First-principles data

## intermetallic CsPt2 (space group P6/mmm, hexagonal)
DFT (PBEsol) results
E_form: 0.2 eV/atom

## sodium yttrium sulfide (space group R-3m, rhombohedral)
hybrid DFT (HSE06) results
calculated band gap Eg: 3.2 eV
observed: NaYS2 (R-3m): optical gap 4.01 eV (at room temperature, from photoluminescence excitation spectra, on an Eu-doped single crystal)

## Y5Ni2Si7 (yttrium nickel silicide) (space group Amm2, orthorhombic)
DFT (r2SCAN) results
magnetization M: 0.0 μB per atom

## Ba3MgSb2O9 (space group P63/mmc)
DFT (r2SCAN) results
E_form: -2.5 eV/atom